We ran DFT (PBEsol) on Si2GeO6 (space group C222) and found that its volume is 14.7 Å³ per atom.

When FePd (space group R-3m) is calculated with revPBE, the magnetic moment is 1.62 μB per atom. In the lab, Fe0.5Pd0.5 (alloy, Fm-3m) shows a saturation moment per atom of 1.604 μB.

When V2MoRu (110) (space group Fm-3m) (slab thickness = 6.4 Å) is calculated with DFT (PBEsol), the density of states within about 0.2 eV of the Fermi level is 0.827 states/eV per atom.

We ran r²SCAN+rVV10 on the (100) surface of titania(B) (space group C2/m) (slab thickness = 11.7 Å) and found that its electron affinity is 4.62 eV. In experiments on TiO2 (rutile, P42/mnm), the electron affinity is 4 eV (single crystal, vacuum-reduced n-type, derived using Au work function 4.9 eV, Au Schottky barrier height).

We ran PBE+D3(BJ) on a nanosheet of ZnAl2P2I2 (space group Fmm2) (1-layer) (remark: doubtful) and found that its ionization energy is 4.90 eV.

When TaSiC2 (10-10) (space group P63mc) (slab thickness = 8.3 Å) is calculated with DFT (PBEsol), the surface energy is 1.84 J/m².

When gallium(III) arsenide (110) (slab thickness = 22.0 Å) is calculated with HSE06@PBE, the theoretical smallest direct gap is 1.468 eV. As measured, bulk GaAs (zincblende, F-43m) has a band gap of 1.43 eV.

When the (001) surface of Sc3Al2N5 (space group Immm) (22.8 Å film) is calculated with SCAN, the ionization energy is 3.18 eV.

We ran DFT (PBEsol) on Sn2Ge3Se2Te3 (space group Cm) and found that its volume is 26.6 Å³ per atom.

We ran DFT (PBE) on In2AlAs3 (11-20) (space group P3m1) (slab thickness = 4.2 Å) and found that its electron affinity is 3.59 eV.

When Au2CuSn3 (space group P-3m1) is calculated with vdW-DF-cx, the theoretical band gap is 0.00 eV.

We ran PBE+D3 on gallium(III) phosphide (110) (slab thickness = 21.1 Å) and found that its ionization energy is 5.28 eV. As measured, the (110) surface of GaP (F-43m) has an ionisation energy of 5.98 eV (single crystal, (110) face, 1x1 surface).

We ran DFT (PBE) on AlGa2P3 (space group Cmc21) and found that its static dielectric constant is 11.8.

We ran DFT (PBEsol) on marcasite-type copper diselenide (110) (slab thickness = 7.9 Å) and found that its density of states within about 0.2 eV of the Fermi level is 0.504 states/eV per atom.

When a nanosheet of ZnGeBr6 (space group R3) (1-layer) is calculated with PBE+D3(BJ), the mean distance to the nearest neighbour is 2.527 Å, the height between the outermost atoms is 2.946 Å and the lattice constant a is 6.454 Å.

When CoNiGeSi (space group Pmn21) is calculated with r2SCAN meta-GGA, the density of states within about 0.4 eV of the Fermi level is 0.336 states/eV per atom.

We ran DFT (PBEsol) on the (010) surface of wolframite-type MgWO4 (space group P2/c) (5.8 Å film) and found that its electron affinity is 3.40 eV.

We ran DFT (PBE) on Pb substituting for Al in In2AlSb3 (space group P3m1) (site fraction 1/4) and found that its substitution energy is 0.69 eV.

We ran DFT (PBEsol) on Ti2NbCN2 (001) (space group Immm) (slab thickness = 18.3 Å) and found that its mean distance to the nearest neighbour is 2.104 Å, its distance between the film's outermost nuclei is 16.70 Å and its shortest distance between two atoms is 2.017 Å.

When GeSi3C3Sn (space group Pm) is calculated with DFT (PBE), the density of states within about 0.4 eV of the Fermi level is 0.084 states/eV per atom.

When Si2GeSn (space group R3m) is calculated with DFT (PBE), the density of states within about 0.4 eV of the Fermi level is 0.093 states/eV per atom.

When a neutral Ga-on-Al antisite (site 5 of 5) in Ga3Al5As8 (space group P3m1) (48-atom cell, from the pure elements) is calculated with rSCAN (remark: doubtful: it includes the strain energy of another functional's geometry), the formation energy is 0.39 eV.

We ran PBE+D3(BJ) on I substituting for Se in trigonal Se (space group P3221) (1 in 27) and found that its lattice constant a is 4.065 Å, its lattice constant c is 5.228 Å, its mean distance from the doped site to its 2 nearest neighbours is 2.960 Å and its change in volume per atom is 2.273 %.

We ran DFT (PBE) on Sn substituting for Al in α-alane (AlH3) (doped at 1 in 16, biaxially strained by -1.6% in the (0001) plane) and found that its lattice constant a is 4.419 Å, its lattice constant c is 12.21 Å, its mean distance from the doped site to its 6 nearest neighbours is 1.886 Å and its change in volume per atom is 2.778 %.